Calculated properties

With HISS+SOC, we obtain for V6CuTeSe (space group P-6) (on the lattice of Ti6CuTeSe) a calculated band gap of 0.0 eV.
With BEEF-vdW, we obtain for Ta₁₂Os₃Ru (space group I4/mmm) a calculated band gap of 0.0 eV.
Calculations on NiS2 (space group R-3m) with optB88-vdW yield a calculated band gap of 0.0 eV. In the lab, NiS2 (pyrite, Pa-3) shows a band gap of 0.3 eV.
With GW (G0W0@r2SCAN), we obtain for cubic potassium hexabromotellurate(IV) a calculated band gap of 3.5 eV. In experiments on K2TeBr6 (P21/c), the optical gap is 2.17 eV (optical).
Calculations on SrAg₂GeS₂Se₂ (space group P1) (P1 order with 50% unlike pairs) with DFT-HSE06 yield a calculated band gap of 1.1 eV.
Calculations on B₆As₅Sb (space group Pm) (-2% biaxial strain in the (100) plane) with TASK yield a calculated band gap of 1.0 eV.
With TM, we obtain for Ru₂AlB₂ (space group Cmmm) a calculated band gap of 0.0 eV.
Calculations on Li3CrH6 (space group C2/m) with HSEsol yield a calculated band gap of 3.7 eV.
Calculations on Fe₂PdMn₆ (space group C2/m) (+1.6% biaxial strain in the (001) plane) with DFT-r2SCAN (remark: not the ground state; doubtful) yield a calculated band gap of 0.0 eV.
With r2SCAN+rVV10, we obtain for Nb₆Pd₇ (space group R3̄m) a calculated band gap of 0.0 eV.
With DFT-HSE06, we obtain for Hf2Ge (space group I4/mcm) (+1% uniaxial strain along [001]) a calculated band gap of 0.0 eV. In the lab, unstrained Hf2Ge (I4/mcm) shows a band gap of 0 eV (metallic, no gap).
Calculations on YBiO2Se (space group Cmcm) with DFT-HSE06 yield a calculated band gap of 2.3 eV.
With DFT-HSE06, we obtain for cristobalite-type PNO (space group I2₁2₁2₁) a calculated band gap of 6.8 eV.
Calculations on InB₃NP₃ (space group Pm) (at 9 GPa) with LAK yield a calculated band gap of 0.0 eV.
With DFT (LDA), we obtain for Ag₅In₂Sn₂ (space group P3̄m1) (at 0.5 GPa) a calculated band gap of 0.0 eV.
Calculations on NiSi₂P₃ (space group Imm2) (-3% uniaxial strain along [001]) with vdW-DF-C09 yield a calculated band gap of 0.0 eV.
Calculations on TiAl2 (space group I41/amd) with LAK yield a calculated band gap of 0.0 eV.
With HSE12s, we obtain for MnFe (space group Cmmm) (+2.4% biaxial strain in the (010) plane) a calculated band gap of 0.0 eV.
Calculations on Hf6PdGa2 (space group P-62m) with AM05 yield a calculated band gap of 0.0 eV.
With DFT-PBEsol, we obtain for Ag₄TeS₅ (space group I4/m) (at 5 GPa) a calculated band gap of 0.0 eV.
With PBEsol+DMFT, we obtain for TaNiGa (space group Cmcm) (-3% biaxial strain in the (010) plane) a calculated band gap of 0.0 eV.
With HSE12s, we obtain for PbCd2SnSe4 (space group Pmmm) a calculated band gap of 0.0 eV.
With PBE0, we obtain for Ag₃P₁₁ (space group Cm) (-1.5% biaxial strain in the (001) plane) a calculated band gap of 2.1 eV.
With HISS, we obtain for SrCaPt6Al4 (space group P6/mmm) (on the lattice of SrCaPt6Ga4) a calculated band gap of 0.0 eV.